DFT results

According to LDA, Si$_3$Ge$_2$Sn (space group P3m1) (+0.5% biaxial strain in the (0001) plane) has a lowest optical phonon at the zone centre (negative if imaginary) of 59.42 cm⁻¹.
At the GGA-PBEsol level, MgSiO3 (space group Cm) shows a lowest optical phonon at the zone centre (negative if imaginary) of 33.91 cm⁻¹, a mean electronic relative permittivity of 3.275 and a long-wavelength refractive index (mean over directions) of 1.810. In the lab, MgSiO3 (Pbca) shows an electronic permittivity of 2.69 (along b, 60 K, polarised infrared reflectance). In the lab, MgSiO3 (clinoenstatite) shows a refractive index of 1.654 (at 589 nm, single listed index).
According to PET-OMat-S (machine-learned potential), CuAl$_2$ (space group P$\bar{3}$m1) (on the lattice of NiAl2) has a lowest optical phonon at the zone centre (negative if imaginary) of 163.8 cm⁻¹.
At the GGA-PBE level, ordered AlSb$_{0.25}$As$_{0.75}$ (space group P$\bar{4}$3m) shows a lowest optical phonon at the zone centre (negative if imaginary) of 82.73 cm⁻¹.